Computed values

Cd1 Pb2 S3 [Immm] was studied in SevenNet-0 (machine-learned potential), where its mean atomic volume equals 25.0 Å3/atom. Within AM05, Cu4 S2 Te2 Ti1 [Fmm2] is found to have a mean atomic volume of 20.0 Å3/atom. Within PBEsol, PtCo2Si2 [P4/mbm] is found to have a mean atomic volume of 11.6 Å3/atom. Cd3Al3Bi3SeS2 [Cm] was studied in LDA, where its mean atomic volume equals 27.9 Å3/atom. Ba1 O6 Os2 [P-31m] was studied in PBEsol, where its mean atomic volume equals 14.9 Å3/atom. Within PET-OMat-S (machine-learned potential), BaCu2VS4 [I222] is found to have a mean atomic volume of 23.0 Å3/atom. Within mBEEF, Mo1 Ru9 W2 [P-3m1] is found to have a mean atomic volume of 13.8 Å3/atom. Within r2SCAN, In1 S1 Te1 [Cmcm] (P = 4.5 GPa) is found to have a mean atomic volume of 24.7 Å3/atom. SrOs2O6 [P-31m] (+1% biaxial strain in the (0001) plane) was studied in r2SCAN-L, where its mean atomic volume equals 14.2 Å3/atom. K1 Na1 Te2 Zn1 [I-4m2] was studied in r2SCAN, where its mean atomic volume equals 31.5 Å3/atom. F6 K2 Mn1 V1 [Fm-3m] was studied in HSE06, where its mean atomic volume equals 14.6 Å3/atom. Within r2SCAN, Be3 O2 S1 [Cmc2_1] is found to have a mean atomic volume of 9.0 Å3/atom. Within r2SCAN, Ga2 Ge3 Lu2 O14 Si1 [C2/m] is found to have a mean atomic volume of 9.9 Å3/atom. Within PBEsol, ordered Hf0.5Zr0.5Mo [Fm-3m] is found to have a mean atomic volume of 17.8 Å3/atom. Mg1 O6 Ta2 [C2/m] was studied in r2SCAN, where its mean atomic volume equals 12.4 Å3/atom. In the lab, Mg1 O6 Ta2 (P42/mnm) shows a volume of 11.38 Å³/atom (diffraction). Within rev-vdW-DF2, S3 Se1 Sn1 Zr1 [P3m1] is found to have a mean atomic volume of 23.6 Å3/atom. Within PET-OMAD-S (machine-learned potential), Al1 B1 O4 Zn1 [I-4] is found to have a mean atomic volume of 10.1 Å3/atom. Pb1 Te1 [P6_3/mmc] (biaxially strained by +1.2% in the (11-20) plane) was studied in rev-vdW-DF2, where its mean atomic volume equals 37.0 Å3/atom. Experiment gives unstrained Pb1 Te1 (Fm-3m) a volume of 33.60 Å³/atom (diffraction). MgO2 [Pa-3] was studied in LDA, where its mean atomic volume equals 9.1 Å3/atom. Ni2 Si1 Y2 [Immm] was studied in r2SCAN, where its mean atomic volume equals 17.8 Å3/atom. Mo1 Pt1 Zr2 [Fm-3m] was studied in PET-OMAD-S (machine-learned potential), where its mean atomic volume equals 17.8 Å3/atom. Ag1 La1 Pb1 Se1 Te2 [Cmcm] was studied in HSE06, where its mean atomic volume equals 30.2 Å3/atom. Cs1 F4 Li1 Rb2 [Imm2] was studied in PBE0, where its mean atomic volume equals 20.8 Å3/atom. Ca3Pb6BiSb2 [C2/m] was studied in HISS, where its mean atomic volume equals 29.6 Å3/atom. Cd1 Mg1 S1 Te1 [Pmm2] was studied in PBEsol, where its mean atomic volume equals 28.3 Å3/atom. O4 Pb1 Sr3 [Amm2] was studied in LDA, where its mean atomic volume equals 16.5 Å3/atom. As2 Pt1 Ti6 [P-62m] was studied in r2SCAN, where its mean atomic volume equals 16.3 Å3/atom. Ba1 Bi1 I1 O2 [Cmcm] was studied in MACE-MPA-0 (machine-learned potential), where its mean atomic volume equals 26.2 Å3/atom. When Ba1 Bi1 I1 O2 (Cmcm) is measured, the volume is 24.69 Å³/atom (diffraction). Within r2SCAN, CaPdCuGa2 [I-4m2] is found to have a mean atomic volume of 18.4 Å3/atom. ordered Zn0.5Hg0.5O [C2/c] (biaxially strained by -3% in the (001) plane) was studied in CHGNet 0.3.0 (machine-learned potential), where its mean atomic volume equals 13.7 Å3/atom. Within r2SCAN+SOC, C5 Ta2 W3 [P-6m2] is found to have a mean atomic volume of 10.8 Å3/atom. Within PET-OMat-S+D3(BJ) (machine-learned potential), Ag1 H1 Se1 [Aem2] is found to have a mean atomic volume of 19.6 Å3/atom.